* trigonal Cs2IrO6Pd (P-3m1), H_i⁰ center, supercell size: 30 atoms: rSCAN (remark: not the ground state) net spin magnetic moment per cell 8 Bohr magnetons, largest atomic spin magnetic moment 1.454 Bohr magnetons
* monoclinic Hf10PtSb5 (C2), V_Sb⁰ center (next to 10 Hf), supercell size: 32 atoms: r2SCAN meta-GGA mean density of states in a window of roughly ±0.4 eV centred on EF 0.693 states/eV per atom
* trigonal Co2Rh7 (P-31m), (0001) surface, t_film = 12.8 Å: r2SCAN meta-GGA (remark: not the ground state) mean density of states in a window of roughly ±0.2 eV centred on EF 1.119 states/eV per atom, spin polarization ratio near the Fermi energy -4.49 %, largest atomic spin magnetic moment 2.309 Bohr magnetons
* monoclinic AgBaLaS3 (P21/m), (0 1 0) surface, t_film = 6.4 Å: BLYP EA 2.28 eV
* rhombohedral Ag2AuCa4 (R-3m), Pt_Ag center, 1 of 8 replaced: r2SCAN meta-GGA substitution energy E_sub -1.71 eV
* RbK4CuO2Se (P4/mmm), neutral Rb vacancy, 36-atom cell: PBEsol+U net spin magnetic moment per cell 1 Bohr magnetons, largest atomic spin magnetic moment 0.088 Bohr magnetons
* Heusler Au2GdIn: DFT (PBEsol) unit-cell edge length a 6.926 Å [measured: a = 6.94 Å]
* orthorhombic AsIn3SSe2 (Pmn21), (1 0 0) surface, t_film = 4.1 Å: SevenNet-l3i5 (machine-learned potential) surface energy γ 0.27 J m-2
* triclinic ReS4Ta (P-1): rVV10 mean density of states in a window of roughly ±0.4 eV centred on EF 0.354 states/eV per atom
* hexagonal BIn3N4 (P63mc), Ga_B center, x_Ga = 25%: HSE06 hybrid DFT unit-cell edge length a 6.644 Å, unit-cell parameter c 5.390 Å, average distance from the dopant site to its 4 nearest neighbors 1.912 Å, change in average atomic volume 3.924 %
* monoclinic Ge4HfTi (C2/m), (1 1 0) surface, t_film = 8.9 Å: HSE06 hybrid DFT (remark: doubtful: it includes the strain energy of another functional's geometry) surface energy γ 1.20 J m-2
* S5Se5Sn4Ti, Bi_S center (site 1 of 5) in a sheet, 1 of 10 replaced: HSE06 hybrid DFT (remark: doubtful) net spin magnetic moment per cell 0.000 Bohr magnetons, largest atomic spin magnetic moment 0.000 Bohr magnetons